PtSc2Si6 [Cmmm] by DFT (r2SCAN) → V/N 16.4 A^3/atom
IPSe2Zn4 [I-42m] by DFT (r2SCAN) → V/N 24.0 A^3/atom
CoGaNb4 [P4/mcc] by revTPSS → V/N 16.1 A^3/atom
AgHPd2 [Cmcm] by DFT (r2SCAN) → V/N 12.4 A^3/atom
MoO4Pt [I-4] by r2SCANh → V/N 15.8 A^3/atom
Co3MoTi4 [P4/mmm] by DFT (r2SCAN) → V/N 14.0 A^3/atom
orthorhombic germanium selenide by r2SCAN+rVV10 → V/N 23.6 A^3/atom [observed: volume = 22.57 Å³/atom (diffraction)]
thallium metavanadate [Pbcm] by hybrid DFT (HSE06) → V/N 17.6 A^3/atom
CuNi3Te8 [P-3m1] by r2SCAN+rVV10 → V/N 22.7 A^3/atom
Ni6In2O9 [R-3] by r2SCAN+U → V/N 10.4 A^3/atom
VW2B4 [Immm] by DFT (r2SCAN) → V/N 9.3 A^3/atom
RbTe2Ti [R-3m] by r2SCAN+rVV10 → V/N 31.2 A^3/atom
CsAgTe [Cmcm] by HSEsol → V/N 41.3 A^3/atom
Mg26O25 [Pmmm] by DFT (PBEsol) → V/N 11.2 A^3/atom
CsRbLa2Th2Ti2O12 [P4mm] by DFT (r2SCAN) → V/N 15.7 A^3/atom
CsYCu2OI4 [Pmma] by DFT (PBEsol) → V/N 30.6 A^3/atom